Calculated properties

| crystal | space group | system | theory | result | experiment |
|---|---|---|---|---|---|
| MnMoTa4 | P4/mmm, No. 123 | gap: HSE06 | Meep, on r²SCAN | reticle-induced offset in best focus between two pitches 9.4 nm; dense-line contrast of the mask 90.6 % | - |
| Sr3Al2O6 | R-3 | - | HSE06, of the electrons alone, at long wavelengths | refractive index anisotropy (Δn) 0.014; refractive index 1.705 | Sr3Al2O6 (Pa-3): refractive index 1.728 (powder, at 589 nm, grain immersion) |
| ScSnO2 | R-3m | (01-12) surface | DFT (r2SCAN) | surface formation energy 0.81 J/m² | - |
| Cs2Gd4Cu4S9 | C2/m | (201) surface | DFT (r2SCAN) | surface formation energy 0.57 J/m² | - |
| CdSe (cadmium(II) selenide) | P6_3mc, No. 186 | - | DFT (r2SCAN) | crystallographic density D_x 5.51 g/cm³; energy relative to competing phases -416 meV/atom; energy of cohesion 2.56 eV/atom | CdSe (cadmoselite, wurtzite type, P63mc): density 5.66 g/cm³ (X-ray density) |
| Sc3Te4 | R3m, No. 160 | - | r²SCAN, from the optical spectrum | Drude plasma frequency 2.21 eV | - |
| Sc2BiS | R-3m | (10-14) surface | DFT (r2SCAN) | work function 3.60 eV | - |
| ZrBa7N6 | Pbcn, No. 60 | - | hybrid DFT (HSE06) | computed lowest direct bandgap 2.09 eV | - |
| Ag3LaS3 | R-3, No. 148 | - | hybrid DFT (HSE06) | computed lowest direct bandgap 2.28 eV; crystallographic density D_x 5.73 g/cm³; energy relative to competing phases 22 meV/atom | - |
| GaCo5Mn4 | P4/mmm, No. 123 | - | DFT (r2SCAN) | volume 11.6 Å3/atom | - |
| OsTaZr | Imma, No. 74 | - | DFT (r2SCAN) | computed E_gap 0.00 eV | - |
| Zr5Si3N | P6_3/mcm, No. 193 | - | DFT (r2SCAN) | plasma frequency anisotropy ω_p,mid/ω_p,max along the principal axes 0.65; α_sol (flat surface) 50 %; daylight transmittance at a film thickness of 10 nm 24 %; −ε_1/ε_2 at 633 nm 0.00; reflectance R at λ = 633 nm 48 %; reflectance difference between polarizations at 633 nm 3 points | - |
| Be3ZnTe4 | I-42m, No. 121 | - | DFT (r2SCAN) | ΔH_f -0.48 eV/atom | - |
| Ti4CN | Imma, No. 74 | - | r²SCAN+rVV10 | ΔH_f -1.10 eV/atom | - |
| ErZn2 | Imma | wavelength: 555, thickness: 200 | PBEsol, from the optical spectrum | Drude plasma frequency 4.35 eV | - |
| TaTl3O4 | P6_3, No. 173 | - | r²SCANh | net spin moment 0.00 μB/atom | - |